Simulation summary

- Pt2Cu (No. 12): r2SCAN+rVV10 cell volume per atom 14.0 Å³ per atom
- AgVMoO5(TeO3) (No. 14): r2SCAN cell volume per atom 15.1 Å³ per atom
- NaSc2Ta2N5 (No. 166): r2SCAN+rVV10 cell volume per atom 11.2 Å³ per atom
- PdPbGe (No. 198): r2SCAN cell volume per atom 22.5 Å³ per atom
- La3GaHf5Se3S10 (No. 12): r2SCAN cell volume per atom 23.7 Å³ per atom
- Mn5AlB4 (No. 47): r2SCAN cell volume per atom 9.7 Å³ per atom
- Th2C (No. 166): r2SCAN+D4 cell volume per atom 24.7 Å³ per atom
- InBi (No. 216): r2SCAN+rVV10 cell volume per atom 37.8 Å³ per atom [experiment: InBi (P4/nmm): volume 29.88 Å³/atom (diffraction)]
- RbBa2Sr2Ca2H5S4 (No. 68): r2SCAN0 cell volume per atom 23.2 Å³ per atom
- Y5Si4 (No. 14): r2SCAN cell volume per atom 23.5 Å³ per atom
- MgScInS4 (No. 74): r2SCAN+rVV10 cell volume per atom 21.9 Å³ per atom
- Ti2ON2 (No. 1): r2SCAN+rVV10 cell volume per atom 10.4 Å³ per atom
- Pt3Te (No. 139): r2SCAN+D4 cell volume per atom 19.3 Å³ per atom
- GeTa4Te4 (Ibam): r2SCAN+rVV10 cell volume per atom 26.8 Å³ per atom
- CaAg2O4 (No. 88): r2SCAN cell volume per atom 12.7 Å³ per atom
- K3SbS4 (No. 36): r2SCAN+rVV10 cell volume per atom 28.4 Å³ per atom [experiment: volume 29.12 Å³/atom (diffraction)]
- PbZn2O4 (No. 148): r2SCAN cell volume per atom 14.4 Å³ per atom
- NiAs-type TiTe, no spin: r2SCAN+rVV10 cell volume per atom 21.0 Å³ per atom [experiment: TiTe (P63/mmc): volume 20.34 Å³/atom (diffraction)]
- Bi2Nb3S6 (No. 193): r2SCAN cell volume per atom 22.9 Å³ per atom
- Ge2Ru3O10 (No. 113): r2SCAN cell volume per atom 10.1 Å³ per atom
- Hg3Au2Ir3Te6 (No. 63): r2SCAN cell volume per atom 25.0 Å³ per atom
- NaTaW3O12 (No. 5): HSE06 cell volume per atom 14.3 Å³ per atom
- CsScIr5Si2 (No. 123): r2SCAN cell volume per atom 20.0 Å³ per atom
- TcFeAl2 (Fm-3m): r2SCAN cell volume per atom 13.3 Å³ per atom